Compound; Symmetry; System; Functional; Remark; Result; experiment
orthorhombic yttrium monoaluminate; -; -; r²SCAN; -; net magnetization 0.0 Bohr magnetons per atom; -
Fe11CoPt4; P-4m2, tetragonal; -; r²SCAN; -; "calculated density 11.62 g/cm3; signed distance to the hull of all other phases (positive above) 38 meV atom⁻¹; atomisation energy per atom 5.11 eV/atom; DOS(EF) 0.44 per eV per atom"; -
Y8Th3Co6Cd2; Cm, monoclinic; -; r²SCAN; -; heat of formation -0.1 eV/atom; -
C2S2Cl4; P21/c, monoclinic; -; r²SCAN+D4; -; "calculated density 2.16 g/cm3; signed distance to the hull of all other phases (positive above) 219 meV atom⁻¹"; -
RbNa2ScF6; R3c, rhombohedral; -; r²SCAN; -; "calculated density 3.26 g/cm3; signed distance to the hull of all other phases (positive above) 43 meV atom⁻¹; atomisation energy per atom 4.73 eV/atom"; -
diplatinum silicide; I4/mmm, tetragonal; no spin; r²SCAN; -; heat of formation -0.8 eV/atom; Pt2Si (I4/mmm): formation enthalpy = -213.4 kJ/mol
Bi3SbI2Br2; Cm, monoclinic; gap: HSE06, wavelength: 589, thickness: 500; r²SCAN+rVV10 with independent particles and HSE06's gap, where absorption reaches 1 per μm; by direct transitions alone, 0.10 eV above the indirect gap; absorption onset (α = 1 μm⁻¹) 1.09 eV; -
Fe2NiSi; F-43m; -; r²SCAN; -; net magnetization 1.4 Bohr magnetons per atom; saturation moment per atom = 1.025 μB (inverse Heusler, Hg2CuTi type, SQUID magnetometry)